Computed values

r²SCAN predicts that HfZrTa$_{2}$W$_{4}$C$_{8}$ in P$\bar{1}$ has a mean atomic volume of 11.1 Å3/atom. PBEsol gives CaRhNiSi$_{2}$ in I$\bar{4}$m2 a mean atomic volume of 15.6 Å3/atom. HSE06 predicts that Co$_{3}$Pd$_{3}$HfGe$_{4}$ in Pm has a mean atomic volume of 14.2 Å3/atom. MACE-MPA-0 (machine-learned potential) predicts that La$_{2}$Pt$_{2}$Sn in P2/m (remark: doubtful: it relaxed to a cell whose proportions differ from the given one's by over 8%) has a mean atomic volume of 25.5 Å3/atom. PBEsol gives InBi2Se4 in Pbam a mean atomic volume of 26.5 Å3/atom. r²SCAN gives ZrSiGe in Pm a mean atomic volume of 17.5 Å3/atom. PBEsol gives PtS (platinum(II) sulfide) in P4$_{2}$/m a mean atomic volume of 16.8 Å3/atom. When PtS (P42/mmc) is measured, the volume is 18.36 Å³/atom (diffraction). r²SCAN gives Cd$_{8}$O$_{2}$SeS$_{5}$ in Pm a mean atomic volume of 23.2 Å3/atom. PBEsol gives Pb$_{3}$SnS$_{4}$ in C2/m a mean atomic volume of 25.1 Å3/atom. Stillinger-Weber (force field) gives ZnCdHg$_{6}$S$_{4}$Te$_{2}$Se$_{2}$ in Cm a mean atomic volume of 27.1 Å3/atom. PBEsol predicts that K$_{4}$Pd$_{2}$Te$_{3}$Se in Cm has a mean atomic volume of 31.4 Å3/atom. PBEsol gives YScNb$_{3}$C$_{4}$ in Cm a mean atomic volume of 13.2 Å3/atom.